formula; space group; system; experimental value; method; remark; result
alpha-copper(II) orthovanadate; P-1; -; -; the RPA on the spins' coupling (on r²SCAN+U's orbitals); too small to rank the orders; RPA energy difference ΔE = E(AFM) − E(FM) -4 meV per magnetic atom
D03 GaFe3; -; double counting: fixed, bands: pbesol, kelvin: 600; -; PBEsol+DMFT at 600 K with a fixed double counting, paramagnetic; -; "Eg (DMFT, paramagnetic) 0.0 eV; largest PM-state long-lived site magnetic moment along one axis calculated with DMFT 2.26 μB; maximum instantaneous local moment along a single axis (DMFT) 2.57 μB"
Sr4BaO5; C2/m; -; -; diffusion Monte Carlo on cohesion (with LDA's fixed nodes); -; DMC atomization energy per atom 5.13 eV atom⁻¹
HgMgSi2As4(102); I-4; -; -; r2SCAN; -; surface formation energy 0.66 J/m²
B2 strontium monoxide; -; -; SrO (Fm-3m): volume 17.18 Å³/atom (diffraction); r2SCAN; -; atomic volume 14.9 Å^3/atom
mercuric tellurite; P-1; -; -; HSE06; -; computed smallest valence-to-conduction band separation at the same k-point 3.82 eV
Cu3Ga3SiSe8; P-4; -; -; r2SCAN; -; "modulus of elasticity in shear 30 GPa; Young's modulus of elasticity 78 GPa"
Ti4Sn; P21/m; (10-3) surface; -; r2SCAN; -; WF 4.05 eV
pyrophanite (manganese metatitanate); -; -; -; r²SCAN+U; -; "modulus of elasticity in shear 69.1 GPa; Young's modulus of elasticity 183 GPa"
BeCa2N2(110); I4/mmm; -; -; r2SCAN; -; surface formation energy 0.77 J/m²
Fe4Mn5O12; P-1; -; -; r²SCAN+U; -; magnetic moment 0.14 μ_B/atom
PbP2S6; R3; -; -; HSE06; -; computed smallest valence-to-conduction band separation at the same k-point 1.04 eV
VCuSb2S6; P1; -; -; r²SCAN+rVV10; -; bulk modulus B 32 GPa
PbNaRbO3(100); P2_1/m; -; -; r²SCAN+rVV10; -; surface formation energy 0.56 J/m²
Sr2SnS4; Ama2; -; -; HSE06; -; computed Eg 3.59 eV
TiPt5Be4; P4/mmm; -; -; r2SCAN; -; bulk modulus B 227 GPa